Task: estimate the HSE06@PBE result for ordered GaTe₀.₅Se₀.₅ (R3m).
Answer: calculated E_gap 0.72 eV
Experimentally, GaTe0.5Se0.5 (alloy, monoclinic, C2/m) has a band gap of 1.8 eV (nanostructure, photoluminescence).

Q: What does DFT-PBEsol give for the (0001) surface of β-Ge3N4 (P63/m) (7.7 Å film)?
A: The EA is 5.14 eV.

Q: What does DFT (LDA) give for a (101̄0)-oriented InTe surface (P6₃/mmc) (slab thickness = 15.0 Å)?
A: The work function φ is 4.84 eV.

Task: estimate the rev-vdW-DF2 result for In₃Se₂S (Cm).
Answer: directionally averaged hole effective mass (harmonic mean) 0.117 m_0

Task: estimate the PET-OMAD-S+D3(BJ) (machine-learned potential) result for B₄As₃N (P4̄3m).
Answer: Hill shear modulus 133.7 GPa, Hill-averaged Young's modulus 321.5 GPa, enthalpy of mixing ΔH_mix from the F4̄3m end members BAs and BN 422.8 meV atom⁻¹, ν (Hill average) 0.202, hardness (Vickers, empirical estimate) 20.20 GPa and longitudinal wave velocity of the polycrystalline aggregate 8.288 km s⁻¹

Task: estimate the DFT-PBE result for the (0001) surface of Cu3Sn (P63/mmc) (6.5 Å film).
Answer: work function φ 4.51 eV

Q: What does DFT-PBE give for Ge_Al in AlCu (P6̄m2) (1 of 18 replaced)?
A: The cell length a is 2.791 Å, the unit-cell edge length c is 4.101 Å, the mean dopant–neighbour distance over the 12 closest atoms is 2.728 Å and the volume change per atom is 0.615 %.

Q: What does hybrid DFT (HSE06) give for the (11-20) surface of CsRbClI (R3m) (7.7 Å film)?
A: The IP is 5.76 eV.

Task: estimate the DFT-PBE result for a (110)-oriented CsCl-type MgPd surface (Pm3̄m) (slab thickness = 11.3 Å).
Answer: work function φ 4.10 eV

Task: estimate the DFT-PBE result for In2AlP2Sb (Imm2) (remark: doubtful: it includes the strain energy of another functional's geometry).
Answer: ΔH_f -0.21 eV per atom

Q: What does DFT (LDA) give for a neutral O vacancy (next to 2 Nb and 2 Ta) in BaTaNb2O6 (Amm2) (30-atom cell, from the pure elements)?
A: The formation enthalpy is 5.51 eV.

Q: What does HSE06@PBE give for the (11-20) surface of GaAl2N3 (P3m1) (9.4 Å film)?
A: The IP is 6.59 eV.

Task: estimate the DFT-PBEsol result for Fe_Cu (12-fold site) in cuprostibite (Cu₂Sb) (1 of 16 replaced).
Answer: density of states N(E) averaged over approximately E_F ± 0.4 eV 0.370 states/eV per atom, near-E_F spin polarization -16.64 %, total magnetization of the cell 2.334 μB and largest local spin magnetic moment μ_spin 2.230 μB

Q: What does DFT-PBEsol give for the (100) surface of RuB2 (Pmmn) (7.1 Å film)?
A: The surface energy per unit area is 2.94 J/m2.

Task: estimate the DFT-PBE result for a (101̄0)-oriented w-BN surface (P6₃mc) (slab thickness = 6.6 Å).
Answer: IP 5.76 eV

Task: estimate the HSE06@PBE result for a (101̄1)-oriented film of NaNbO₃ (thickness: approx. 9 Å).
Answer: IP 7.62 eV

Task: estimate the DFT-PBE result for the (010) surface of SnGeO4 (P21/c) (4.7 Å film).
Answer: IP 8.16 eV

Q: What does DFT-PBE give for tetragonal rutile VO₂?
A: The density of states N(E) averaged over approximately E_F ± 0.4 eV is 0.541 states/eV per atom, the near-E_F spin polarization is 85.02 % and the largest local spin magnetic moment μ_spin is 0.833 μB.

Q: What does SevenNet-0 (machine-learned potential) give for neutral Oᵢ in InGaO₃ (R3c) (40-atom host supercell, chemical potentials taken from the elemental phases)?
A: The formation enthalpy is 2.08 eV.

Q: What does DFT-PBE give for neutral Oᵢ in Ga₂InN₃ (P3̄m1) (24-atom supercell)?
A: The calculated max. energy gap near E_F is 0.677 eV and the calculated E_LUMO − E_HOMO is 0.677 eV.

Task: estimate the DFT-PBE result for a two-dimensional (2D) nanosheet of Sn₂GeTe₅Se.
Answer: mean distance to the closest neighbouring atom 2.828 Å, height difference Δz between the highest and lowest atoms 3.647 Å, cell length a 3.915 Å, lattice constant b 21.03 Å, average distance d_avg from Se to the 3 nearest atoms 2.691 Å and average distance d_avg from Te to the 3 nearest atoms 2.928 Å

Q: What does PBE+D3(BJ) give for a sheet of ZrSSe (P-3m1) (4 layers)?
A: The mean distance to the closest neighbouring atom is 2.600 Å, the height difference Δz between the highest and lowest atoms is 20.74 Å and the average spacing between adjacent layers is 5.921 Å.

Q: What does DFT-PBEsol give for Na₂AgCuI₄ (P4̄2m)?
A: The V/N is 35.9 Å^3/atom.

Q: What does DFT-PBEsol give for In substituting for Ge in Mg2GeSiN4 (Pc) (1 in 4)?
A: The total magnetization of the cell is 0.999 μB and the largest local spin magnetic moment μ_spin is 0.124 μB.